Computed values

Compound & Space group & Case & experiment & Theory & Remark & Result \\
\hline
In$_{8}$Ge$_{3}$ & #12 & +1.2% biaxial strain in the (001) plane & - & PBEsol & - & volume 23.9 Å^3/atom \\
Ba$_{2}$Pt$_{2}$Au$_{2}$BiAsSb$_{2}$ & #6 & - & - & LDA & - & calculated band-gap energy 0.00 eV \\
ordered AuBTe$_{0.25}$S$_{0.25}$Se$_{1.5}$ & P1 & - & - & PBEsol & - & volume 18.4 Å^3/atom \\
MgSnB4 & P6/mmm & - & - & PBEsol & - & lowest ω$_{opt}$(Γ) (< 0 if imaginary) -34.60 cm^-1 \\
GaB3N2P2 & - & sheet, +2% uniaxial strain in its plane, at right angles to a shortest lattice vector, other dimensions held & - & LAK & doubtful & CBM depth below vacuum 3.33 eV \\
HfRhIn$_{5}$ & #123 & at 2 GPa & - & MACE-MPA-0 (machine-learned potential) & - & volume 21.6 Å^3/atom \\
C24H20ClNO2S2 & P-1 & - & - & HSE06+D3(BJ) & - & calculated band-gap energy 1.31 eV \\
ordered Ga$_{0.5}$Al$_{0.5}$P & #156 & +2% biaxial strain in the (0001) plane, other dimensions held & - & PBEsol & - & lowest ω$_{opt}$(Γ) (< 0 if imaginary) 89.43 cm^-1 \\
BaGa$_{2}$B$_{2}$O$_{7}$ & #63 & -4.5% biaxial strain in the (001) plane & BaGa2B2O7 (Cmcm): a = 11.743, b = 8.708, c = 5.804 Å (X-ray powder diffraction, on the paper's own axes) & HSE06 & - & length of lattice vector a 11.26 angstrom; b-axis lattice constant 8.309 angstrom; c-axis length 6.052 angstrom; volumetric mass density 4.814 g/cc; mean NN distance 1.615 angstrom; smallest first-neighbour distance of barium 2.594 angstrom \\
SrPtIn & #62 & - & - & MACE-MPA-0 (machine-learned potential) & - & volume 25.3 Å^3/atom \\
Ti$_{2}$NbCu$_{6}$Al$_{3}$ & #123 & -1% biaxial strain in the (001) plane & - & HSE06 & - & DOS within ~0.4 eV of E$_{F}$ 0.383 states/eV per atom; spin polarization ratio near the Fermi energy 1.82 %; largest atomic spin magnetic moment 0.854 μ_B; energy relative to the unstrained structure 0.857 meV/atom; mean biaxial stress (tension positive) -1.188 GPa \\
NbFe$_{2}$ & #227 & no spin & - & PBEsol & - & length of lattice vector a 6.653 angstrom; volumetric mass density 9.231 g/cc; mean NN distance 2.487 angstrom \\
Os$_{2}$BC$_{3}$ & #42 & - & - & r2SCAN & without LO-TO splitting & highest Γ-point phonon frequency 1373 cm^-1 \\
In$_{3}$Al$_{2}$P$_{3}$Sb$_{2}$ & #44 & - & - & r2SCAN & - & calculated direct band gap 0.889 eV \\
PtCuPTe$_{2}$ & #36 & +1% biaxial strain in the (100) plane & - & PBEsol & - & volume 21.3 Å^3/atom \\
PtCu5Al4 & P3m1 & - & - & r2SCAN+rVV10 & doubtful & DOS within ~0.2 eV of E$_{F}$ 0.367 states/eV per atom \\
TiWMn$_{4}$ & #164 & - & - & HSE03 & - & calculated band-gap energy 0.00 eV \\
Ti$_{2}$Fe$_{7}$ & #69 & - & - & r2SCAN & doubtful & DOS within ~0.2 eV of E$_{F}$ 0.602 states/eV per atom; spin polarization ratio near the Fermi energy -41.64 %; largest atomic spin magnetic moment 2.673 μ_B \\
Pb4Si7C & Pm & - & - & PET-OMAD-S (machine-learned potential) & - & formation energy from the elements 0.35 eV/atom \\
alpha-NaFeO2 & R-3m & - & NaFeO2 (Pna21): volume 13.60 Å³/atom (diffraction) & r2SCAN & not the ground state & volume 10.5 Å^3/atom \\
CdGa$_{4}$Sb$_{4}$Se & #160 & +0.8% biaxial strain in the (0001) plane & - & r2SCAN & - & volume 29.2 Å^3/atom \\
La$_{2}$NiS$_{4}$ & #69 & - & - & r2SCAN+rVV10 & - & magnetic moment 0.00 μ_B/atom \\
Nb$_{3}$Mo$_{2}$Cu$_{2}$ & #160 & at 1.5 GPa & - & PBEsol & - & volume 15.4 Å^3/atom \\
SnMg$_{7}$S$_{6}$Se$_{2}$ & #156 & - & - & r2SCANh & - & calculated band-gap energy 1.78 eV \\
Ca$_{2}$HgC$_{3}$N$_{6}$ & #12 & - & - & PET-OMAD-S (machine-learned potential) & without LO-TO splitting & highest Γ-point phonon frequency 2021 cm^-1 \\
NbMo$_{3}$Se$_{7}$Te & #156 & +2% biaxial strain in the (0001) plane, other dimensions held & - & PBEsol+DMFT & - & largest lasting magnetic moment of any d shell in the paramagnetic regime 0.259 μ_B; max. instantaneous d moment 1.780 μ_B; ratio of the quasiparticle effective mass to the band mass 1.162 \\
TaTiW$_{2}$Mo$_{2}$ & #139 & - & - & r2SCAN+D3(BJ)-ATM & - & DOS within ~0.4 eV of E$_{F}$ 0.771 states/eV per atom \\
silver(I) dicyanamide (AgC$_{2}$N$_{3}$) & #63 & - & - & DD-r2SCANH & - & calculated direct band gap 5.507 eV \\
YAuOSe & #67 & - & - & r2SCAN & doubtful & directionally averaged hole effective mass (harmonic mean) 0.320 m₀ \\
NaLiRaSnSe$_{4}$ & #82 & -0.8% biaxial strain in the (001) plane & - & HSE06 & - & length of lattice vector a 7.314 angstrom; c-axis length 8.723 angstrom; volumetric mass density 4.915 g/cc; mean NN distance 2.692 angstrom; smallest first-neighbour distance of radium 3.441 angstrom; longest center-to-vertex distance in the Ra coordination polyhedron 3.566 angstrom \\
Mn$_{2}$PtAl$_{3}$ & #47 & spins up-up-down-down & - & r2SCAN & doubtful: it relaxed to a cell whose proportions differ from the given one's by over 8% & magnetic moment 0.00 μ_B/atom \\
AgCuAl2S4 & I-42m & +0.5% biaxial strain in the (001) plane & - & HSE06 & - & volume 19.9 Å^3/atom \\